DFT results

Compound & Space group & Case & lab value & Method & Result \\
\hline
Nb2C & R-3m & - & Nb2C (phase not stated): formation enthalpy = -185.8 kJ/mol (298 K) & DFT-r2SCAN & formation energy from the elements -0.47 eV/atom \\
pentaniobium trisilicide (Nb$_{5}$Si$_{3}$) & I4/mcm & (102) face & - & DFT-r2SCAN & surface energy γ 2.55 J m-2 \\
GeIrRu$_{2}$SiTaTi & Cc & - & - & DFT-r2SCAN & net magnetization 0.00 μ_B/atom \\
CsPt$_{8}$Si$_{8}$ & P4/m & - & - & DFT-r2SCAN & bulk elastic modulus 130 GPa \\
BNZr$_{2}$ & R$\bar{3}$m & - & - & DFT-r2SCAN & net magnetization 0.00 μ_B/atom \\
Ag2HgGeTe3S & Cm & - & - & r2SCAN+rVV10 & net magnetization 0.00 μ_B/atom \\
Bi$_{2}$Cu$_{4}$O$_{5}$ & C2 & - & - & DFT-r2SCAN & net magnetization 0.00 μ_B/atom \\
Rb3Zn4GaF12 & I4mm & - & - & DFT-HSE06 & calculated VBM–CBM gap 5.50 eV \\
B$_{4}$Ta$_{2}$V & Immm & (110) face & - & DFT-r2SCAN & electron work function 4.39 eV \\
LiGeIrO4 & P4122 & (100) surface & - & DFT-r2SCAN & surface energy γ 1.22 J m-2 \\
ordered GeSe$_{0.5}$S$_{0.5}$ & R3m & - & GeSe0.5S0.5 (alloy, Pnma): band gap = 1.38 eV (polarised absorption and photoreflectance) & r2SCAN+rVV10 & calculated VBM–CBM gap 0.52 eV \\
CuAl2-type iron distannide & - & (110) face, slab: large & - & RPBE & RPBE ΔE$_{ads}$(*H) -0.32 eV; ΔE$_{ads}$(CO) at the RPBE level -1.18 eV; energy of adsorption of H minus that of CO using the Hammer–Hansen–Nørskov revised PBE (RPBE) functional 0.86 eV \\
AlSi2As & I-42d & (112) surface & - & DFT-r2SCAN & surface energy γ 0.90 J m-2 \\
LaO$_{9}$Ta$_{2}$V & P2$_{1}$ & - & - & DFT-HSE06 & calculated VBM–CBM gap 3.74 eV \\
HfP$_{2}$Sc & I4$_{1}$/amd & - & - & r2SCAN+rVV10 & net magnetization 0.00 μ_B/atom \\
ClO$_{4}$PPb$_{2}$ & P2$_{1}$/c & - & - & DFT-r2SCAN & cell volume per atom 18.4 Å^3/atom \\